{"formula": "tetragonal BiTaSe4", "sg": "I41/amd, #141", "xc": "PBE", "cell volume per atom [A^3/atom]": 61.6}
{"formula": "trigonal SiGe", "sg": "P-3m1, #164", "xc": "PET-OMAD-S (machine-learned potential)", "cell volume per atom [A^3/atom]": 21.2}
{"formula": "orthorhombic In2TeS", "sg": "Fmmm, #69", "case": "-0.8% isotropic strain within the (001) plane", "xc": "PET-MAD-S 1.6 (machine-learned potential)", "cell volume per atom [A^3/atom]": 29.7}
{"formula": "Sr2HfTiO6", "sg": "Amm2", "case": "+1.2% uniaxial strain along [100]", "xc": "MACE-MPA-0 (machine-learned potential)", "cell volume per atom [A^3/atom]": 13.5}
{"formula": "CuPt-ordered GaAlAs2", "xc": "PBEsol", "cell volume per atom [A^3/atom]": 22.8}
{"formula": "orthorhombic NbVP2", "sg": "Imm2, #44", "xc": "PBEsol", "cell volume per atom [A^3/atom]": 14.4}
{"formula": "alpha-quartz SiO2", "sg": "P3121", "case": "+3% biaxial strain in the (11-20) plane", "xc": "PBE", "cell volume per atom [A^3/atom]": 14.2, "measured": "unstrained SiO2 (P3121): volume = 12.62 Å³/atom (diffraction)"}
{"formula": "hexagonal GaKO2", "sg": "P63/mmc, #194", "xc": "PBEsol", "cell volume per atom [A^3/atom]": 13.8, "measured": "GaKO2 (Pbca): volume = 15.07 Å³/atom (diffraction)"}
{"formula": "tetragonal CoNiGeSi", "sg": "P4mm, #99", "case": "+3% isotropic strain within the (100) plane", "xc": "LDA", "cell volume per atom [A^3/atom]": 11.7}
{"formula": "MgZn4O5", "sg": "I-4m2", "case": "-1.5% uniaxial strain along [001]", "xc": "r2SCAN", "cell volume per atom [A^3/atom]": 11.8}
{"formula": "Zn2PCl", "sg": "P3m1", "xc": "r²SCAN+D3(BJ)", "cell volume per atom [A^3/atom]": 21.8}
{"formula": "RbLi2BaSe4", "sg": "I4mm", "xc": "PET-OMat-S (machine-learned potential)", "cell volume per atom [A^3/atom]": 26.6}
{"formula": "cubic Ba2ZrMoO6", "sg": "Fm-3m, #225", "case": "under uniaxial strain of -1.2% in the [111] direction", "xc": "SevenNet-l3i5 (machine-learned potential)", "cell volume per atom [A^3/atom]": 14.7}
{"formula": "HfSiO4", "sg": "F-43m", "case": "-2.4% biaxial strain in the (001) plane", "xc": "SevenNet-l3i5 (machine-learned potential)", "cell volume per atom [A^3/atom]": 23.1, "measured": "unstrained HfSiO4 (I41/amd): volume = 10.73 Å³/atom (diffraction)"}
{"formula": "Sr2MoMnO6", "sg": "P4/mmm", "xc": "LDA", "cell volume per atom [A^3/atom]": 11.4, "measured": "Sr2MoMnO6 (P21/c): volume = 12.81 Å³/atom (diffraction)"}
{"formula": "hexagonal TaNb4VN6", "sg": "P-6, #174", "case": "under uniaxial strain of +1% in the [1-100] direction", "xc": "CHGNet 0.3.0 (machine-learned potential)", "cell volume per atom [A^3/atom]": 11.3}
{"formula": "Ru3PtIrSi5", "sg": "P4mm", "xc": "r2SCAN", "cell volume per atom [A^3/atom]": 13.0}
{"formula": "CuZr", "sg": "Pm-3m", "case": "-1% uniaxial strain along [110]", "xc": "LDA", "cell volume per atom [A^3/atom]": 16.0}
{"formula": "BiSbTe3", "sg": "Cc", "case": "at 0.5 GPa", "xc": "SevenNet-0 (machine-learned potential)", "cell volume per atom [A^3/atom]": 35.4}
{"formula": "monoclinic Cd4SSeTe2", "sg": "Pm, #6", "case": "pressure: 0.5 GPa", "xc": "PBE", "cell volume per atom [A^3/atom]": 31.4}
{"formula": "monoclinic Sc3In2GaN6", "sg": "C2/m, #12", "xc": "LDA", "cell volume per atom [A^3/atom]": 11.2}
{"formula": "Sr2IrVO6", "sg": "I4/m", "case": "+3% biaxial strain in the (110) plane", "xc": "r2SCAN", "cell volume per atom [A^3/atom]": 12.3}
{"formula": "orthorhombic SrSnZr2O6", "sg": "Pmm2, #25", "xc": "SevenNet-l3i5 (machine-learned potential)", "cell volume per atom [A^3/atom]": 15.1}
{"formula": "hexagonal diamond (carbon)", "xc": "AIREBO (force field)", "cell volume per atom [A^3/atom]": 5.6, "measured": "volume = 5.56 Å³/atom (diffraction)"}
{"formula": "tetragonal BaSrTi2O6 (BST 50/50)", "sg": "P4mm, #99", "case": "+1.5% isotropic strain within the (001) plane", "xc": "PBEsol", "cell volume per atom [A^3/atom]": 12.4}
{"formula": "tetragonal TaNiAl2", "sg": "I-4m2, #119", "case": "under uniaxial strain of +2% in the [110] direction", "xc": "EAM (force field)", "remark": "doubtful: it relaxed to a cell whose proportions differ from the given one's by over 8%", "cell volume per atom [A^3/atom]": 15.3}
{"formula": "Mo6InS8", "sg": "R-3", "xc": "r2SCAN", "cell volume per atom [A^3/atom]": 18.6}
{"formula": "hexagonal Nb3Te4", "sg": "P63/m, #176", "xc": "PBEsol", "cell volume per atom [A^3/atom]": 25.3, "measured": "volume = 25.69 Å³/atom (diffraction)"}
{"formula": "trigonal Ga3N2P", "sg": "P3m1, #156", "xc": "PET-OMat-S (machine-learned potential)", "cell volume per atom [A^3/atom]": 14.5}
{"formula": "cubic K2PtBr6 (dipotassium hexabromoplatinate)", "sg": "Fm-3m, #225", "case": "pressure: 2 GPa", "xc": "LDA", "cell volume per atom [A^3/atom]": 25.9}
{"formula": "Be3MgO4", "sg": "I-42m", "case": "-1% biaxial strain in the (100) plane", "xc": "r2SCAN", "cell volume per atom [A^3/atom]": 7.8}
{"formula": "TaNbC2", "sg": "P-6m2", "case": "-1.5% biaxial strain in the (0001) plane", "xc": "PBE", "cell volume per atom [A^3/atom]": 11.3}